Computed values

lead hafnate (PbHfO<sub>3</sub>) (R3m) by GGA-PBEsol -> average volume per atom 14 Å3/atom [experiment: PbHfO3 (Pbam): volume 14.12 Å³/atom (diffraction)]